Computed values

## Pb2LaAl3O8 (space group Pn-3m)
DFT (r2SCAN) results
shear modulus μ: 47 GPa
elastic modulus (E): 122 GPa

## orthorhombic NaW$_3$O$_8$ (space group Pmma)
DFT (r2SCAN) results
V/N: 11.9 Å³ per atom

## trigonal MgTiCl$_6$ (space group P-31m)
r2SCAN+rVV10 results
V/N: 24.8 Å³ per atom

## orthorhombic LiAl(CN$_2$)$_2$ (space group Pbcn)
HSEsol results
net spin moment: 0.00 μB per atom

## Sr3Ge2N2 (space group P21/m), (20-1) surface
r2SCAN+rVV10 results
surface energy per unit area: 0.84 J m⁻²

## orthorhombic RuSi$_2$ (space group Cmce)
PBEsol, with the gap widened to HSE06's results
electronic dielectric constant with a scissor shift to the HSE06 band gap: 16.8
static dielectric constant ε$_0$ with a scissor correction to the HSE06 gap: 34.1

## tetragonal AgGaSi$_2$As$_4$ (space group I-4), temperature: 300, grain: 50
DFT (r2SCAN) results
c-axis phonon thermal conductivity κ$_{ph}$ at T = 300 K (Boltzmann transport equation, r²SCAN meta-GGA): 8.64 W m-1 K-1
proportion of κ$_{lat}$ remaining with grain-boundary scattering in 50 nm grains at 300 K (r²SCAN meta-GGA): 33 %

## monoclinic Sc$_4$Se$_3$S$_2$ (space group C2/m)
r2SCAN+rVV10 results
V/N: 20.9 Å³ per atom

## RaPbSi (space group Pmn21)
DFT (r2SCAN) results
V/N: 36.9 Å³ per atom

## Zr6PtPb (space group Pm-3)
DFT (r2SCAN) results
net spin moment: 0.00 μB per atom

## orthorhombic TiSnS$_3$ (space group Pnma)
rev-vdW-DF2 results
formation enthalpy: -1.05 eV per atom

## beta-moly disilicide, temperature: 300
DFT (r2SCAN) results
c-axis phonon thermal conductivity κ$_{ph}$ at T = 300 K (Boltzmann transport equation, r²SCAN meta-GGA): 24.91 W m-1 K-1
lattice thermal conductivity enhancement on isotopic purification at 300 K (r2SCAN): 10.2 %
observed: MoSi2 (C11b, I4/mmm): thermal conductivity = 58.9 W/(m K)

## AgP2 (space group P21/c)
DFT (r2SCAN) results
V/N: 18.9 Å³ per atom
observed: volume = 18.76 Å³/atom (diffraction)

## half-Heusler ScPtSb (space group F-43m)
DFT (r2SCAN) results
theoretical density: 9.37 g/cc
energy relative to the most stable decomposition products: -268 meV atom⁻¹

## Be3CoS4 (space group I-42m), temperature: 300
hybrid DFT (HSE06) results
4ph share of the total scattering rate of heat-carrying phonons at 300 K (HSE06 phonon BTE): 4.6 %
HSE06 BTE mean free path Λ$_{50}$ at 50% thermal conductivity accumulation at 300 K: 206.3 nm

## cubic boron nitride, element: B, hole: half
r2SCAN, with half a hole results
B K-edge first inflection point (half core hole): 194.7 eV
position of the lowest-energy peak in the boron K-edge X-ray absorption spectrum with a half core hole: 197.8 eV
absorption cross section at the first peak of the B K edge (half core hole): 5.190 Mb
position of the most intense B K-edge XANES peak in the half-core-hole approximation: 197.8 eV